Computed values

At the PBEsol level, Zn<sub>2</sub>GaSc<sub>3</sub>O<sub>8</sub> in R-3m, #166 shows a static dielectric constant κ of 15.5.
According to GFN1-xTB (tight binding), GaAl<sub>5</sub>PAs<sub>5</sub> in Cm, #8 has a Debye temperature from elastic constants of 331.4 K.
According to PBEsol, AuSn2Sb2 in Aea2 (+2% biaxial strain in the (001) plane, other dimensions held) (remark: doubtful) has a mean density of states in a window of roughly ±0.2 eV centred on E<sub>F</sub> of 0.492 states/eV per atom and an E<sub>strain</sub> of 8.196 meV/atom.
At the WC level, wurtzite SiC (hexagonal wurtzite as starting point) shows a volume per atom of 10.5 Å³ per atom. In the lab, it shows a volume of 10.34 Å³/atom (diffraction).
According to AM05, VNbSi4 in C2/m (remark: doubtful: it includes the strain energy of another functional's geometry) has a heat of formation of -0.59 eV atom⁻¹.
According to PBE, SnSi<sub>5</sub>Ge<sub>6</sub> in Pm, #6 (uniaxially strained by -1.6% along [100]) has an E<sub>strain</sub> of 2.435 meV/atom and a σ<sub>uniaxial</sub> (tensile > 0) of -2.028 GPa.
At the PET-OMAD-S (machine-learned potential) level, Pt3Hg in Pm-3m shows a volume per atom of 16.0 Å³ per atom.
According to PBE+U, Ni<sub>4</sub>Mn<sub>3</sub>SnO<sub>12</sub> in Im-3, #204 has a net spin moment of 0.84 μB per atom.
At the rev-vdW-DF2 level, H2NiO2 in P-3m1 (started as P-3m1) shows a K<sub>0</sub> of 65 GPa. In experiments on H2NiO2 (P-3m1), the bulk modulus is 88 GPa.
At the PBEsol level, CsCu<sub>2</sub>Cl<sub>3</sub> in Cmcm, #63 ((001) biaxial strain, ε = +3%) (remark: doubtful) shows a directional harmonic mean hole mass ⟨1/m<sub>h</sub>*⟩⁻¹ of 3.392 m0.
At the MACE-MPA-0 (machine-learned potential) level, AgCuO in Cmme, #67 (remark: doubtful: it relaxed to a cell whose proportions differ from the given one's by over 8%) shows a volume per atom of 15.8 Å³ per atom.
At the PET-MAD-S 1.6 (machine-learned potential) level, SrCaSi in Pnma (-1% biaxial strain in the (001) plane) shows an E<sub>strain</sub> of 1.355 meV/atom and a mean in-plane stress (negative in compression) of -0.728 GPa.
According to PBEsol, CrFe<sub>3</sub>O<sub>6</sub> in R3, #146 (remark: doubtful: it includes the strain energy of another functional's geometry) has a heat of formation of -1.50 eV atom⁻¹.
At the PET-OMAD-S+D3(BJ) (machine-learned potential) level, Ga8N5P3 in P3m1 shows a K<sub>0</sub> of 130 GPa.
At the rev-vdW-DF2 level, 1T-CrS<sub>2</sub> (uniaxially strained by +1.2% along [1-100]) shows a volume per atom of 16.8 Å³ per atom.
According to r²SCAN, ZrHfO4 in P21/m (at 6 GPa) has an a-axis length of 6.238 Å, a cell length b of 3.557 Å, a length of lattice vector c of 6.238 Å, a mass per unit volume of 8.550 g/cm^3 and a mean nearest-neighbour (NN) spacing of 2.059 Å.